First-principles data

| compound | space group | system | theory | remark | computed E_gap [eV] | experiment |
|---|---|---|---|---|---|---|
| monoclinic Ag3W2O8 | #12 | - | HSE06 hybrid DFT | - | 1.7 | - |
| trigonal Ti3Nb2Mn6Al | #164 | - | GGA-PBEsol | - | 0.0 | - |
| tetragonal ordered Mg0.25Zn0.75O | #139 | - | HSE06 hybrid DFT | - | 3.2 | Mg0.25Zn0.75O (alloy, P63mc): band gap 3.83 eV (film, optical absorption) |
| LiSi3BO8 | P1 | - | r2SCAN meta-GGA | - | 5.9 | - |
| orthorhombic Sc2BeSi3 | #69 | - | r2SCAN meta-GGA | - | 0.0 | - |
| Cu2FeF6 | P-1 | - | r2SCAN+U | - | 0.4 | - |
| monoclinic Ag2MgGeS4 | #7 | - | HSE06 hybrid DFT | - | 2.6 | - |
| HoTi3Sn | Pmma | - | r2SCAN meta-GGA | 4f levels left out | 0.0 | - |
| tetragonal BiAlO4 | #109 | - | r2SCAN meta-GGA | - | 0.3 | - |
| rhombohedral CuFe2S4 | #160 | - | r2SCAN meta-GGA | - | 0.1 | - |
| triclinic VO2F (vanadium dioxide fluoride) | #1 | - | r2SCANh | - | 3.0 | - |
| monoclinic La2CuTi2O8 | #7 | - | HSE06 hybrid DFT | - | 2.7 | - |
| monoclinic SrZr2NbN5 | #14 | - | r2SCAN meta-GGA | - | 2.3 | - |
| orthorhombic ScTiSbO6 | #30 | - | r2SCAN+rVV10 | - | 2.9 | - |
| Co2GeO5 | P-1 | - | r2SCAN+U | - | 2.0 | - |
| triclinic Ni2Cu7Ge3P10 | #1 | no spin | r2SCAN+rVV10 | - | 0.0 | - |
| rhombohedral Ni2C | #166 | - | r2SCAN meta-GGA | - | 0.0 | - |
| orthorhombic Tc4Os3Al | #51 | - | r2SCAN meta-GGA | - | 0.0 | - |
| cubic NaGa4SnSb3 | #215 | - | r2SCAN+rVV10 | - | 0.0 | - |
| orthorhombic YNi2F7 | #62 | - | r2SCAN+U | - | 5.1 | - |
| cubic ScTa3N6 | #206 | - | r2SCAN meta-GGA | - | 0.5 | - |
| Mn2CrS3 | C2/c | - | HSE06 hybrid DFT | - | 1.9 | - |
| tetragonal Bi2TiO5 | #99 | - | HSE06 hybrid DFT | - | 2.8 | - |
| monoclinic Zn2InAsN4 | #7 | - | HSE06 hybrid DFT | - | 2.3 | - |
| cubic Ba4TiAs4 | #218 | - | HSE06 hybrid DFT | - | 1.6 | - |
| trigonal Fe2Al5Ge3 | #156 | - | r2SCAN meta-GGA | - | 0.0 | - |
| Na4NbO5 | C2/c | - | HSE06 hybrid DFT | - | 1.9 | - |
| hexagonal BaNi3Se4 | #191 | - | r2SCAN meta-GGA | - | 0.0 | - |
| cubic BaMn4O12 | #229 | - | r2SCAN meta-GGA | - | 0.0 | - |
| LiBO2 | P41212 | - | GW (G₀W₀@r2SCAN) | - | 11.2 | LiBO2 (P21/c): optical gap 7.56 eV (vacuum-UV transmission cutoff) |
| ZrNH | P-62m | - | r2SCAN meta-GGA | - | 1.4 | - |
| tetragonal BaMgPb | #129 | - | r2SCAN meta-GGA | - | 0.0 | - |